DFT results

r2SCAN meta-GGA gives a (010) slab of Y7Pd2Se2 (Imm2, no. 44) (22.7 Å thick film) a density of electronic states g(E) within roughly 0.2 eV on either side of the Fermi level of 0.917 states/eV per atom.

DFT (PBEsol) predicts that a (001) slab of ordered Zr0.5Ti0.5N (I4_1/amd, no. 141) (4.4 Å thick film) has a density of electronic states g(E) within roughly 0.2 eV on either side of the Fermi level of 0.546 states/eV per atom.

r2SCAN meta-GGA gives a (110) slab of Pd4NiAl5 (P4/mmm, no. 123) (8.5 Å thick film) a density of electronic states g(E) within roughly 0.2 eV on either side of the Fermi level of 0.406 states/eV per atom.

r2SCAN meta-GGA predicts that the (100) surface of Sr3InAlSi2 (Imm2) (8.5 Å film) has a density of electronic states g(E) within roughly 0.2 eV on either side of the Fermi level of 0.447 states/eV per atom.

r²SCAN+SOC gives a (001) slab of NbSn (Cmcm, no. 63) (11.1 Å thick film) a density of electronic states g(E) within roughly 0.2 eV on either side of the Fermi level of 0.524 states/eV per atom.

HSE06 hybrid DFT gives RbCo2Se2 (I4/mmm) a density of electronic states g(E) within roughly 0.2 eV on either side of the Fermi level of 0.260 states/eV per atom, a degree of spin polarisation around E_F of -37.03 % and a largest atomic spin magnetic moment of 2.259 μB. As measured, it has an ordered moment of 0.59 μB (single crystal, for Co, SQUID-VSM magnetisation).

r²SCAN+D3(BJ) gives a (10-11) slab of Ca4Ag2Ga (R-3m, no. 166) (13.1 Å thick film) a density of electronic states g(E) within roughly 0.2 eV on either side of the Fermi level of 0.529 states/eV per atom.

r²SCAN+SOC gives a (100) slab of IrCu (C2/m, no. 12) (10.7 Å thick film) a density of electronic states g(E) within roughly 0.2 eV on either side of the Fermi level of 1.097 states/eV per atom.

HSE06 hybrid DFT predicts that a (110) slab of Sc3PdNi2 (P4/mmm, no. 123) (6.7 Å thick film) has a density of electronic states g(E) within roughly 0.2 eV on either side of the Fermi level of 0.558 states/eV per atom.

TASK predicts that Ba2Sc2Sb2P (I4/mmm, no. 139) has a density of electronic states g(E) within roughly 0.2 eV on either side of the Fermi level of 0.563 states/eV per atom.

DFT (PBEsol) predicts that a (11-20) slab of Be2Hf (P6/mmm, no. 191) (7.5 Å thick film) has a density of electronic states g(E) within roughly 0.2 eV on either side of the Fermi level of 1.002 states/eV per atom.

r2SCAN meta-GGA gives the (100) surface of W4Mo (I4/m) (3.5 Å film) a density of electronic states g(E) within roughly 0.2 eV on either side of the Fermi level of 0.798 states/eV per atom.

DFT (PBEsol) predicts that a (001) slab of TaRh2 (I4_1/amd, no. 141) (6.0 Å thick film) has a density of electronic states g(E) within roughly 0.2 eV on either side of the Fermi level of 0.627 states/eV per atom.

DFT (PBEsol) predicts that a (010) slab of ordered Hf0.5Zr0.5N (Pmmn, no. 59) (9.0 Å thick film) (remark: doubtful) has a density of electronic states g(E) within roughly 0.2 eV on either side of the Fermi level of 0.394 states/eV per atom.

HSE06 hybrid DFT predicts that a (110) slab of CaRhN (P4/mmm, no. 123) (7.5 Å thick film) has a density of electronic states g(E) within roughly 0.2 eV on either side of the Fermi level of 0.319 states/eV per atom.

r²SCAN+SOC predicts that a (010) slab of TiW3 (Immm, no. 71) (4.4 Å thick film) has a density of electronic states g(E) within roughly 0.2 eV on either side of the Fermi level of 1.132 states/eV per atom.

vdW-DF2 predicts that a (100) surface slab of ZrMo4 (~7 Å thick ({210} of the parent cubic lattice)) has a density of electronic states g(E) within roughly 0.2 eV on either side of the Fermi level of 0.948 states/eV per atom.

v2-sregTM predicts that a (001) slab of Ir2Rh (Immm, no. 71) (4.0 Å thick film) has a density of electronic states g(E) within roughly 0.2 eV on either side of the Fermi level of 1.894 states/eV per atom.

r2SCAN meta-GGA gives a (100) slab of BaPt2Al2 (P4/nmm, no. 129) (4.4 Å thick film) a density of electronic states g(E) within roughly 0.2 eV on either side of the Fermi level of 0.371 states/eV per atom.

WC gives the (001) surface of Sr5Ca2 (C2/c) (10.6 Å film) a density of electronic states g(E) within roughly 0.2 eV on either side of the Fermi level of 1.179 states/eV per atom.

HSE06 hybrid DFT predicts that MoCr (Pm-3m) has a density of electronic states g(E) within roughly 0.2 eV on either side of the Fermi level of 0.289 states/eV per atom and a mean carrier speed at the Fermi energy of 7.198 10⁵ m/s.

HSE06+D3(BJ) gives a 2D sheet of PtSnV2Se8 (C2/m, no. 12) (2 monolayers) (remark: doubtful: the cells may differ in a second way, such as a distortion that only some of them made, so their differences needn't come from the stated change) a density of electronic states g(E) within roughly 0.2 eV on either side of the Fermi level of 0.281 states/eV per atom, a degree of spin polarisation around E_F of 79.95 % and a largest atomic spin magnetic moment of 1.641 μB.

HSE06 hybrid DFT predicts that a (11-20) slab of SrMgIrO6 (P312, no. 149) (5.2 Å thick film) has a density of electronic states g(E) within roughly 0.2 eV on either side of the Fermi level of 0.312 states/eV per atom.

DFT (PBEsol) gives a (100) slab of NdNiSb2 (P4/nmm, no. 129) (4.3 Å thick film) a density of electronic states g(E) within roughly 0.2 eV on either side of the Fermi level of 1.380 states/eV per atom, a degree of spin polarisation around E_F of 67.23 % and a largest atomic spin magnetic moment of 3.139 μB.